Simulation summary

- YAgK2I6 (space group R3): DFT-PBEsol atomic volume 39.5 Å³/atom
- HgCdC4N4SeS3 (space group P1): DFT-PBEsol (remark: doubtful: two programs disagree under PBEsol) atomic volume 22.1 Å³/atom
- W2RhCo (space group I4/mmm): vdW-DF-cx atomic volume 13.6 Å³/atom
- Ti6Ni4InGa (space group I4/mmm): DFT-PBEsol atomic volume 14.4 Å³/atom
- In3AuBa2 (space group Cm): PET-OMat-S (machine-learned potential) atomic volume 32.0 Å³/atom
- CdHgS2 (space group P3m1): r2SCAN+SOC atomic volume 25.6 Å³/atom
- Cu2As (space group Fm-3m): PET-OMAD-S (machine-learned potential) atomic volume 14.8 Å³/atom; vs expt.: Cu2As (P4/nmm): volume 14.21 Å³/atom (diffraction)
- TiWZr2Si4 (space group Pm): DFT-PBEsol atomic volume 15.7 Å³/atom
- Cs2TlInTe2 (space group Pm), 1 + 1 superlattice: DFT-r2SCAN atomic volume 45.8 Å³/atom
- BiAgLi2Cl6 (space group R3): DFT-PBEsol atomic volume 22.5 Å³/atom
- MoZrSiGe (space group Pmm2): PET-OMAD-S (machine-learned potential) (remark: doubtful: it relaxed to a cell whose proportions differ from the given one's by over 8%) atomic volume 17.0 Å³/atom
- LiSr2O2Br (space group R-3m): r2SCAN+D4 atomic volume 21.9 Å³/atom
- FrScSe2 (space group P63/mmc): r2SCAN+D3(BJ) atomic volume 29.5 Å³/atom
- Zn3AgKSO3 (space group Cm): DFT-r2SCAN atomic volume 16.2 Å³/atom
- InZr2C (space group R-3m): DFT-r2SCAN atomic volume 18.4 Å³/atom
- Ag4SiGeS6 (space group Cm): PET-OMat-S (machine-learned potential) atomic volume 22.3 Å³/atom
- RhTa (space group Pnma): rev-vdW-DF2 atomic volume 15.9 Å³/atom
- Ti2Ba3O7 (space group I4/mmm): DFT-PBEsol atomic volume 14.0 Å³/atom
- RhNb (space group P2/m), under 9 GPa pressure: PET-OMat-S (machine-learned potential) atomic volume 15.4 Å³/atom; vs expt.: RhNb (P4/mmm) at ambient pressure: volume 15.38 Å³/atom (diffraction)
- WRuCoNi (space group Pmmm), +3% biaxial strain in the (001) plane: r2SCAN+rVV10 atomic volume 12.7 Å³/atom
- Mg4PbSeTe4 (space group I4/mmm): DFT (LDA) atomic volume 26.1 Å³/atom
- AlWNbTi (space group P4mm), under 5 GPa pressure: revTPSS atomic volume 15.8 Å³/atom
- MgAg2Al2 (space group C2/m), +3.6% biaxial strain in the (001) plane: DFT-PBEsol atomic volume 17.7 Å³/atom
- MgZn5S4Se2 (space group P3m1): optPBE-vdW atomic volume 22.0 Å³/atom
- moissanite-6H (carborundum), (11-20) plane strained biaxially by +2%: DFT-r2SCAN atomic volume 10.7 Å³/atom; vs expt.: unstrained SiC (6-layer polytype, P63mc): volume 10.36 Å³/atom (diffraction)
- MgCdSSe (space group P-4m2): AM05 atomic volume 26.1 Å³/atom
- Pd3Zr3Ti2HfMg3 (space group Cmm2): PET-OMat-S (machine-learned potential) atomic volume 19.4 Å³/atom
- In3Ru2Ta3 (space group P-62m): r2SCAN+D3(BJ)+SOC atomic volume 17.9 Å³/atom
- cubic nitrogen(IV) oxide: SCAN+rVV10 atomic volume 11.8 Å³/atom; vs expt.: volume 12.94 Å³/atom (100 K, diffraction)
- TiGeO4 (space group I-4m2), (001) plane strained biaxially by +1.2%: rev-vdW-DF2 atomic volume 11.5 Å³/atom
- NbScS4 (space group C2/m): MACE-MPA-0 (machine-learned potential) atomic volume 24.7 Å³/atom
- Rb2Cu2SeTe (space group P-6m2): PET-MAD-S 1.6 (machine-learned potential) atomic volume 28.6 Å³/atom